When ScBN2 (space group P3m1) is calculated with AM05, the calculated bandgap is 1.94 eV.
We ran HSE06 on InGaSe2 (space group R3m) (at 2 GPa) and found that its calculated bandgap is 1.26 eV.
We ran HSE06@PBE on silver sulfide iodide (space group Pm-3m) and found that its calculated bandgap is 1.56 eV. Experiment gives it an optical gap of 1.11 eV (β, 298 K, annealed, photoacoustic spectroscopy).
We ran SCAN on an ultrathin sheet of BiSb3Te6 and found that its calculated bandgap is 0.82 eV.
We ran PBE+D3(BJ) on LiCu7O4 (space group C2/m) and found that its calculated bandgap is 0.91 eV.
We ran rSCAN on zinc-blende SiGe (space group F-43m) and found that its calculated bandgap is 0.81 eV. As measured, Si0.5Ge0.5 (alloy, amorphous) has an optical gap of 1.43 eV (film, hydrogenated a-Si,Ge:H, about 50 at.% Ge, magnetron sputtered, Tauc plot).
When GeSiO4 (space group Pmn2_1) is calculated with WC, the calculated bandgap is 2.87 eV.
When PZT 50/50 (space group I4mm) (+2% biaxial strain in the (100) plane, other dimensions held) is calculated with HSEsol, the calculated bandgap is 3.55 eV.
When silicon carbide (space group P3m1) (+1.5% biaxial strain in the (10-10) plane) is calculated with PBE, the calculated bandgap is 1.55 eV. Measurements on unstrained SiC (α (hexagonal), P63mc) find a band gap of 3.0 eV.
When zinc aluminate spinel (space group Fd-3m) is calculated with HSE03, the calculated bandgap is 5.71 eV.
We ran optB88-vdW on VMoGeSi3 (space group Amm2) (at 4.5 GPa) and found that its calculated bandgap is 0.00 eV.
When Al3InP4 (space group P-43m) (+1% uniaxial strain along [001]) is calculated with PBE+D3(BJ), the calculated bandgap is 1.70 eV.
When GaS (space group Fm-3m) is calculated with PBEsol+D3(BJ), the calculated bandgap is 0.00 eV. In experiments on GaS (P63/mmc), the band gap is 2.4 eV (approximate).
We ran PBEsol on an ultrathin sheet of InGe2SbS5 and found that its calculated bandgap is 0.80 eV.
We ran r²SCAN on Sc6GaTe2 (space group P-62m) and found that its calculated bandgap is 0.00 eV.
When L12 Fe3Pt (at 12 GPa) is calculated with PBEsol, the calculated bandgap is 0.00 eV.
When HfV2O6 (space group C222) (-1% biaxial strain in the (100) plane) is calculated with PBE, the calculated bandgap is 0.00 eV.
When CaAlGe (space group P-6m2) is calculated with PBEsol, the calculated bandgap is 0.00 eV.
We ran LDA+SOC on PdAu2Sn2Sb (space group P-4m2) and found that its calculated bandgap is 0.00 eV.
We ran rev-vdW-DF2 on SnPb2Se2Te (space group P3m1) and found that its calculated bandgap is 0.22 eV.
We ran r²SCAN on LuScSi2O7 (space group C2/c) (C2 order with 33% unlike pairs) (remark: doubtful: a label or description may not fit the structure that was computed) and found that its calculated bandgap is 4.99 eV.
When CaHf2O5 (space group Cmcm) is calculated with PBE, the calculated bandgap is 4.94 eV.
We ran GFN1-xTB (tight binding) on NbMoS4 (space group P-6m2) (+1.5% uniaxial strain along [11-20]) and found that its calculated bandgap is 0.00 eV.
When SiC7 (space group P-43m) (+0.8% biaxial strain in the (001) plane) is calculated with GFN1-xTB (tight binding), the calculated bandgap is 4.40 eV.
When WSTe (space group R3m) (+0.5% biaxial strain in the (0001) plane) is calculated with PBEsol, the calculated bandgap is 0.43 eV.
We ran r²SCAN on LuCoGa5 (space group P4/mmm) and found that its calculated bandgap is 0.00 eV. As measured, LuCoGa5 (P4/mmm) has a band gap of 0 eV (a metal, no gap).
We ran GW (G0W0 from PBE) on aluminum nitride (space group Fm-3m) and found that its calculated bandgap is 6.05 eV. In the lab, AlN (adamantine, P63mc) shows a band gap of 6.2 eV (300 K).
We ran HSE06@PBE on wurtzite zinc selenide (space group P6_3mc) and found that its calculated bandgap is 2.41 eV. Experiment gives ZnSe (P63mc) a band gap of 2.83 eV (wurtzite).
When Al2S3 (space group Cc) is calculated with PBE0@PBE, the calculated bandgap is 4.68 eV. Measurements on Al2S3 (P61) find a band gap of 4.1 eV.
We ran HSE06@PBE on W2SSe3 (space group P3m1) (-0.5% uniaxial strain along [1-100]) and found that its calculated bandgap is 1.22 eV.
We ran rev-vdW-DF2 on W3MoSe8 (space group P-6m2) and found that its calculated bandgap is 0.88 eV.
We ran PBEsol+D3 on La2TlAlO6 (space group P4/mmm) and found that its calculated bandgap is 0.19 eV.